Calculated properties

When Ge3SiO8 [P2/m] (+0.8% biaxial strain in the (010) plane) is calculated with HSE06@PBE, the computed lowest direct bandgap is 3.893 eV. When Ga2TeSe [R3m] is calculated with PBEsol+D3+SOC, the computed lowest direct bandgap is 0.254 eV. In the lab, GaTe0.5Se0.5 (alloy, monoclinic, C2/m) shows a band gap of 1.8 eV (nanostructure, photoluminescence). When monoclinic In2GaAlP4 [Pm, no. 6] is calculated with DFT (PBEsol), the computed lowest direct bandgap is 1.117 eV. We ran r2SCAN+D3(BJ) on NaCdSb [Pnma] (+1.2% biaxial strain in the (100) plane) and found that its computed lowest direct bandgap is 0.244 eV. When orthorhombic SrMgO2 [Pnma, no. 62] is calculated with DFT (PBE), the computed lowest direct bandgap is 3.130 eV. When NaCl-type CsBr is calculated with WC, the computed lowest direct bandgap is 4.441 eV. In experiments on CsBr (Pm-3m), the band gap is 7.3 eV. We ran hybrid DFT (HSE06) on ZrTi3O8 [C2/m] (at 6 GPa) and found that its computed lowest direct bandgap is 3.591 eV. When tetragonal Ga2PSb [P-4m2, no. 115] (biaxially strained by +0.5% in the (001) plane) is calculated with PBE0, the computed lowest direct bandgap is 1.565 eV. When monoclinic MgCd2ZnTe4 [Cm, no. 8] is calculated with PBE+D3(BJ), the computed lowest direct bandgap is 1.128 eV. When zinc-blende ZnO is calculated with PW91, the computed lowest direct bandgap is 0.838 eV. Experimentally, ZnO (F-43m) has a band gap of 3.27 eV (zinc blende). When wurtzite MgO [P6_3mc, no. 186] (biaxially strained by +1% in the (11-20) plane) is calculated with PBE0@PBE, the computed lowest direct bandgap is 5.777 eV. Experimentally, unstrained MgO (rock-salt, Fm-3m) has a band gap of 7.8 eV (approximate). We ran LDA (VWN) on fluorite TiO2 and found that its computed lowest direct bandgap is 1.805 eV. Experiment gives TiO2 (anatase, I41/amd) a smallest direct gap of 3.5 eV. When InGa3TeSe3 [P3m1] (-0.8% biaxial strain in the (0001) plane) is calculated with PBE0@PBE, the computed lowest direct bandgap is 1.840 eV. When Zn7HgS8 [P3m1] is calculated with DFT (PBE), the computed lowest direct bandgap is 1.541 eV. We ran mBJ on In2SSe2 [P-3m1] and found that its computed lowest direct bandgap is 1.524 eV. When orthorhombic HfSnO4 [Cmmm, no. 65] (biaxially strained by +0.8% in the (010) plane) is calculated with HSE06@PBE, the computed lowest direct bandgap is 4.017 eV. We ran DFT (PBEsol) on tetragonal Ba2ZrSnO6 [I4/mmm, no. 139] (in the Pb2ZrSnO6 lattice) and found that its computed lowest direct bandgap is 4.384 eV. Measurements on unstrained BaZr0.5Sn0.5O3 (alloy, Pm-3m) find a band gap of 4.2 eV (UV-vis diffuse reflectance at room temperature). When orthorhombic K2NaAlAs2 [Ibam, no. 72] is calculated with DFT (PBE), the computed lowest direct bandgap is 1.241 eV. When monoclinic Ga2Al2SbAs3 [Cm, no. 8] (biaxially strained by +1.5% in the (010) plane) is calculated with HSE06@PBE, the computed lowest direct bandgap is 0.909 eV. We ran DFT-LDA on Pb2ZrTiO6 [P4mm] and found that its computed lowest direct bandgap is 2.759 eV. We ran HSEsol on a two-dimensional crystal of WTe2 (ε_biax = +0.5% in plane) (remark: doubtful: the step to a band edge, which was taken from another method's bands, may not hold here) and found that its computed lowest direct bandgap is 1.673 eV. We ran DFT (r2SCAN) on cubic CuAl5Se8 [F-43m, no. 216] and found that its computed lowest direct bandgap is 1.196 eV. When tetragonal Ba3SrZr2Sn2O12 [I4mm, no. 107] is calculated with hybrid DFT (HSE06), the computed lowest direct bandgap is 4.115 eV. We ran B3LYP on CuGaSiO4 [I212121] (at 3 GPa) and found that its computed lowest direct bandgap is 2.531 eV. When monoclinic SnSiO4 [C2, no. 5] (under biaxial strain of +3% in the (100) plane, other dimensions fixed) is calculated with DFT (PBE), the computed lowest direct bandgap is 2.278 eV. When monoclinic HfZrTi2O8 [Cm, no. 8] (sheared by +2.25% between the [010] and [100] axes) is calculated with GLLB-SC, the computed lowest direct bandgap is 5.249 eV. When orthorhombic CaSrHf2O6 [Pmm2, no. 25] is calculated with PBE0+D3(BJ), the computed lowest direct bandgap is 6.471 eV. When MgTiO3 [R3m] is calculated with GW (G₀W₀@PBE), the computed lowest direct bandgap is 4.189 eV. In experiments on MgTiO3 (geikielite, R-3), the band gap is 3.7 eV. When pyrite-type GeO2 (under 6 GPa pressure) is calculated with PBE0@PBE, the computed lowest direct bandgap is 3.801 eV. When GeO2 (rutile, P42/mnm) at ambient pressure is measured, the band gap is 4.68 eV. When hexagonal BaHfS3 [P6_3/mmc, no. 194] is calculated with HSE06+D3(BJ), the computed lowest direct bandgap is 0.933 eV. We ran HSE06@PBE on hexagonal Y2Si3O9 [P6_3/mcm, no. 193] and found that its computed lowest direct bandgap is 6.728 eV. When hexagonal MoWS4 [P-6m2, no. 187] is calculated with PBE0, the computed lowest direct bandgap is 2.672 eV. In the lab, Mo0.5W0.5S2 (alloy, P63/mmc) shows a smallest direct gap of 1.86 eV (300 K, A exciton transition energy, exciton binding not added).